DFT results

* Si3Ge2Sn in Imm2: HSE06@PBE theoretical direct gap Eg,dir 0.863 eV
* BiScSTe2 in R3m, sheet, 1 layer: revPBE theoretical direct gap Eg,dir 0.920 eV
* W2SSe3 in P2/m: PBE+D3(BJ) theoretical direct gap Eg,dir 1.139 eV
* HfZr2Se6 in R-3, two-dimensional structure, 1 monolayer: PBE0@PBE theoretical direct gap Eg,dir 2.873 eV
* (11-20)-oriented Al2PSb surface in R3m, 8.3 Å thick film: HSE06@PBE theoretical direct gap Eg,dir 1.866 eV
* diamond cubic Si in Fd-3m, (110) surface, 9.7 Å film, hydrogen-capped: rev-vdW-DF2 theoretical direct gap Eg,dir 1.178 eV; vs experiment: bulk Si (Fd-3m): smallest direct gap = 3.48 eV
* (100)-oriented HfSnO4 surface in Cmmm, 13.4 Å thick film: LDA theoretical direct gap Eg,dir 1.636 eV
* layered hexagonal AlN: MS2 theoretical direct gap Eg,dir 3.766 eV; vs experiment: AlN (F-43m): smallest direct gap = 5.93 eV (film, spectroscopic ellipsometry)
* monoclinic InSe in C2/m, two-dimensional structure, 2-layer slab: PBE+D3(BJ) theoretical direct gap Eg,dir 1.641 eV; vs experiment: bulk InSe (rhombohedral, R3m): smallest direct gap = 1.35 eV
* (010)-oriented SiSn surface in Imm2, d_slab = 11.1 Å, hydrogen termination: HSE06 theoretical direct gap Eg,dir 1.366 eV
* (110)-oriented chalcopyrite CuGaSe2 surface, 6.0 Å thick film: LDA theoretical direct gap Eg,dir 1.066 eV; vs experiment: bulk CuGaSe2 (I-42d): band gap = 1.7 eV (experimental value quoted from Samanta)
* Bi2Sb2SeTe5 in Cm: HSE06 theoretical direct gap Eg,dir 0.197 eV
* (110)-oriented α-CsCl surface in Pm-3m, 8.6 Å thick film: revTPSS theoretical direct gap Eg,dir 4.660 eV; vs experiment: bulk CsCl (Pm-3m): band gap = 8.3 eV
* low cristobalite (SiO2), (001) face, 7.0 Å thick film: HSE06@PBE theoretical direct gap Eg,dir 5.500 eV; vs experiment: bulk SiO2 (P42/mnm): optical gap = 8.75 eV (single crystal, 290 K, optical absorption threshold)
* Bi2Te3 in R-3m, two-dimensional structure, 1 monolayer: HSE03 theoretical direct gap Eg,dir 1.657 eV; vs experiment: bulk Bi2Te3 (R-3m): smallest direct gap = 0.18 eV
* CdZnTe2 in P3m1: GLLB-SC theoretical direct gap Eg,dir 1.197 eV